Within r2SCAN+rVV10, hafnium niobium germanide (Hf₂NbGe₂) (space group #127) is found to have a shear modulus G of 104 GPa and an elastic modulus of 258 GPa.
magnesium titanium nitride (MgTiN₂) (space group #166) (start: r²SCAN) was studied in G0W0@r2SCAN, where its lowest direct QP gap from one-shot GW starting from r2SCAN equals 2.51 eV and its energy difference between the lowest direct and fundamental quasiparticle gaps (G₀W₀, r²SCAN starting point) equals 1.18 eV.
Ir2Al3 (space group Immm) was studied in r2SCAN, where its ΔHf equals -0.90 eV atom⁻¹.
Within r2SCAN, barium nickel oxide (Ba₃NiO₅) (space group #140) is found to have an elongation of the Wulff shape of 1.24, a flatness of the Wulff construction of 1, a percentage of total facet area from the dominant form in the equilibrium morphology of 63 %, an area-averaged γ of the equilibrium crystal shape (ECS) of 0.66 J/m^2, a nanoparticle formation energy (size 5 nm) of -2.149 eV atom⁻¹ and a Wadell sphericity of the Wulff polyhedron of 0.92.
ZnInAsSe (space group #31) was studied in the study of doping limits (r2SCAN+rVV10, against HSE06's band edges), where its p-type doping limit above the VBM equals -0.12 eV, its depth of the n-type pinning level below the bottom of the conduction band equals -0.12 eV and its lower of the n-type and p-type doping limits equals -0.12 eV.
A (1 0 2)-oriented surface of intermetallic Cr₃Pd₁₃ (space group #139) was studied in RPBE, where its DFT-RPBE adsorption energy E_ads of H equals -0.42 eV.
Within r2SCAN, Sc₃Sb₂Te (space group #139) is found to have a mass density of 5.50 g/cm^3, an energy relative to competing phases of 25 meV per atom, an E_coh per atom of 4.43 eV atom⁻¹ and a DOS at EF of 0.36 per eV per atom.
A (1 1 1)-oriented surface of intermetallic Zr₂TcRu (space group #225) was studied in r2SCAN, where its surface energy σ equals 2.60 J/m^2.
Within r2SCAN+D4, the (010) surface of HfTe5 (space group Cmcm) is found to have a surface energy σ of 0.11 J/m^2.
Within the study of doping limits (r2SCAN+rVV10, against HSE06's band edges), Al₂Se₂S (space group #9) is found to have a p-type doping limit above the VBM of 0.49 eV and a depth of the n-type pinning level below the bottom of the conduction band of 0.58 eV.
yttrium palladium phosphide (Y₂Pd₄P₃) (space group #119) was studied in r2SCAN, where its ΔHf equals -1.12 eV atom⁻¹.
Within r2SCAN, Ga₄Sb₂S₉ (space group #11) is found to have a r2SCAN electronic dielectric constant of 7.63.
Within r2SCAN+rVV10, intermetallic Sc₄Mg₃ (space group #139) is found to have a mass density of 2.53 g/cm^3, an energy relative to competing phases of -3 meV per atom, an E_coh per atom of 3.22 eV atom⁻¹ and a DOS at EF of 0.53 per eV per atom.
Within r2SCAN, calcium palladium germanide (CaPd₄Ge₂) (space group #136) is found to have a net magnetic moment μ of 0.00 μ_B/atom.
Within r2SCAN+rVV10, Cs2PrF5 (space group Pnma) is found to have a mass density of 4.98 g/cm^3 and an energy relative to competing phases of 9 meV per atom.
Mg₂BN₂Br (space group #15) was studied in HSE06, where its volume per atom equals 15.4 Å³ per atom.
Ti₄C₂O (space group #12) was studied in r2SCAN, where its B0 equals 193 GPa.
The (100) surface of Ta3Al2N (space group P4132) was studied in r2SCAN+rVV10, where its surface energy σ equals 2.89 J/m^2.
ordered AgInTe₀.₅S₁.₅ (space group #5) was studied in r2SCAN+rVV10, where its volume per atom equals 26.2 Å³ per atom.
Within r2SCAN+rVV10, Pt2InTe3 (space group P-3m1) is found to have a ΔHf of -0.49 eV atom⁻¹.
Within r2SCAN, strontium promethium sulfide (SrPm₄S₅) (space group #166) (remark: 4f moments left out) is found to have a net magnetic moment μ of 0.00 μ_B/atom.
AgGaP2S6 (space group C2) was studied in HSE06, where its theoretical band gap equals 2.01 eV.
In the lab, In0.5Ga0.5N (alloy, wurtzite, P63mc) shows a band gap of 1.75 eV (film, 295 K, optical absorption). Within DD-r2SCANH with spin-orbit coupling, ordered In₀.₅Ga₀.₅N (space group #33) is found to have a theoretical band gap of 1.93 eV.
A (112̄0)-oriented surface of iron cobalt silicide (Fe₃Co₃Si₂) (space group #160) was studied in RPBE, where its DFT-RPBE adsorption energy E_ads of N equals -0.51 eV.